Computed values

formula, space group, case, theory, remark, result, experimental value
α-SnCN₂H₅I₃, Amm2, "+3% uniaxial strain along [010], other dimensions held", LDA, -, calculated VBM–CBM gap 0.50 eV, -
wurtzite GaAs, P63mc, +2.4% biaxial strain in the (0001) plane, GGA-PBE, -, mean atomic volume 24.7 Å3/atom, unstrained GaAs (F-43m): volume 22.59 Å³/atom (diffraction)
PbTiO2Te, I4mm, at 10 GPa, GGA-PBEsol, -, calculated VBM–CBM gap 0.00 eV, -
BaSrHf₂O₆, Fm3̄m, +1.5% biaxial strain in the (001) plane, GGA-PBE, -, calculated E_g^dir 3.573 eV, -
Pb₂TiHfO₆, P4mm, -, SevenNet-0 (machine-learned potential), -, mean atomic volume 13.9 Å3/atom, -
Mn₂SSe, P3m1, -, GGA-PBEsol, not the ground state, a-axis lattice constant 4.023 Å; length of lattice vector c 6.537 Å; ρ_calc 4.003 g/cm3; mean distance to the closest neighbouring atom 2.426 Å; shortest Mn–X distance (X in the first shell) 2.392 Å; largest Mn–ligand distance in the first coordination shell 2.541 Å, -
Cd₅HgS₆, Cm, +1.5% biaxial strain in the (001) plane, GGA-PBEsol, -, strain energy 3.133 meV per atom; half-trace of the in-plane stress tensor (compression negative) 1.477 GPa, -
HfTiPt2S8, C2/m, -, PET-MAD-S 1.6 (machine-learned potential), -, formation energy per atom -0.99 eV per atom, -
FeCo2NiB2, Cm, +2% biaxial strain in the (010) plane, LDA, -, spin polarization ratio near the Fermi energy -43.65 %; maximum local spin moment 1.784 Bohr magnetons, -
LaYAl₂O₆, R32, -, GGA-PBE, -, lowest optical-branch frequency at the BZ center (negative for an imaginary mode) -83.78 cm^-1, -
HgZnS₂, P6₃mc, +1.5% uniaxial strain along [1-100], Stillinger-Weber (force field), -, strain energy 1.356 meV per atom; uniaxial tensile stress (negative in compression) 1.276 GPa, -
BiSbSe₂Te, P2/m, -, rev-vdW-DF2, -, formation energy per atom -0.25 eV per atom, -
Hf₂Ta₃WC₆, C2, -, SevenNet-l3i5 (machine-learned potential), -, Hill-averaged shear modulus G_H 147.3 GPa; Hill-averaged Young's modulus 376.8 GPa, -
PtCo₂Ge₆, Immm, -, GGA-PBE, -, mean atomic volume 16.4 Å3/atom, -
alpha-cristobalite GeO₂, P4₁2₁2, +2.4% biaxial strain in the (001) plane, GGA-PBEsol, without LO-TO splitting, highest phonon wavenumber at q = 0 (without LO–TO splitting) 913 cm^-1, "unstrained GeO2 (rutile, P42/mnm): highest zone-centre phonon 870 cm⁻¹ (single crystal, nonpolarized backscattering Raman)"
Cr₂CoP₃, Pm, -, GGA-PBE, -, maximum local spin moment 1.360 Bohr magnetons, -